Simulation summary

compound	symmetry	measured	method	cell volume per atom [Å3/atom]
MoTl2O4	C2/m	MoTl2O4 (P-3m1): volume = 19.68 Å³/atom (350 K, diffraction)	r²SCAN+rVV10	18.8
CuSeCl	C2/m	-	r²SCAN+rVV10	23.0
K4Li3Be3BF16	R3c	-	GGA-PBEsol	15.3
RbHI2	I4/mcm	-	r²SCAN+rVV10	36.2
TlLi3Cl6	C2/m	-	r²SCAN	22.0
CoLaN	P4_2/mmc	-	r²SCAN	16.6
GeMo2Te5	P3m1	-	rev-vdW-DF2	26.6
RhAgS2	P2_1/m	-	r²SCAN	19.3
ScV2B4C	R-3m	-	r²SCAN	8.8
Cs2AlBS4	C2	-	r²SCAN+rVV10	28.0
GaNaS2	I4/mcm	-	r²SCAN+rVV10	19.7
MoO3·2H2O	P2_1	-	r²SCAN+rVV10	9.4